Calculated properties

compound & space group & case & expt. & theory & result \\
\hline
monoclinic K3HP2O6F2 & Cc & - & - & DFT (r2SCAN) & atomic volume 14.0 Å³/atom \\
orthorhombic MnFeB3 & Cmcm & - & - & DFT (r2SCAN) & atomic volume 7.9 Å³/atom \\
hexagonal Cu2ZrSn(10-11) slab & P63/mmc & - & - & DFT (r2SCAN) & γ_surf 1.55 J/m2 \\
trigonal Ca5O4(OH)2 & P-3m1 & scheme: MBD-FI, parts: layers & - & HSE06+MBD-FI (on r2SCAN+rVV10's structures, with its gain from restacking) & exfoliation energy at the HSE06+MBD-FI level 52.1 meV Å⁻² \\
forsterite (Mg2SiO4) & Pnma & - & highest zone-centre phonon = 987 cm⁻¹ (single crystal, infrared reflectivity) & r2SCAN, harmonic & r2SCAN wavenumber of the lowest Γ-point optical phonon (negative when imaginary) 103 1/cm; highest Γ-point phonon frequency without LO-TO splitting (r2SCAN) 986 1/cm; lowest cell-doubling phonon frequency (r2SCAN, negative if imaginary) 71 1/cm; max. imag. phonon freq. (r2SCAN, listed as negative, 0 if none) 0 1/cm; phonon cutoff frequency from r2SCAN 1076 1/cm; phonon DOS centroid (r2SCAN) 469 1/cm \\
trigonal Mg2Au3Ga & P-3m1 & - & - & DFT (r2SCAN) & net spin moment 0.00 μB/atom \\
monoclinic Co2Ni5 & C2/m & - & - & DFT (r2SCAN) & ρ_calc 9.23 g/cc; formation energy with respect to competing phases 15 meV atom⁻¹; cohesive energy 4.67 eV/atom; total DOS at the Fermi energy 0.88 per eV per atom \\
tetragonal Sr4V3O10 & I4/mmm & - & - & DFT (r2SCAN) & compression modulus 169 GPa \\
tetragonal YCoC & P42/mmc & - & - & DFT (r2SCAN) & compression modulus 136 GPa \\
rhombohedral thallium indium disulfide & R-3m & - & - & DFT (r2SCAN) & ρ_calc 6.56 g/cc; formation energy with respect to competing phases -18 meV atom⁻¹; cohesive energy 3.30 eV/atom \\
tetragonal Sc4AuAl3(1 1 0) slab & P4/mmm & - & - & DFT (r2SCAN) & work function φ 3.76 eV \\
hexagonal TaNb2B6(10-13) slab & P6/mmm & - & - & DFT (r2SCAN) & γ_surf 1.78 J/m2 \\